B4PAsSb2 [Amm2], +1.5% biaxial strain in the (010) plane; LDA; computed band gap: 0.72 eV
RuWP2 [P63/mmc]; HSE06; computed band gap: 0.00 eV
silver indium telluride [I-42m, no. 121]; DD-r2SCANH; computed band gap: 1.96 eV [expt.: AgInTe2 (I-42d): band gap = 0.93 eV]
BeMn3O6 (beryllium manganese oxide) [R3, no. 146]; HSE06; computed band gap: 2.82 eV
CaIrSi3 (calcium iridium silicide) [I4mm, no. 107]; LDA (VWN); computed band gap: 0.00 eV [expt.: band gap = 0 eV (a metal, no gap)]
Ga3AlSb4 [P3m1]; HSE06; computed band gap: 0.76 eV
AgGa3As2Se2 [P-4m2, no. 115], +2.4% equibiaxial strain in (110), other strain components zero; CAM-B3LYP; computed band gap: 2.95 eV
CuInGeS4 [I-4, no. 82], +2% isotropic strain within the (100) plane; mBJ; computed band gap: 1.65 eV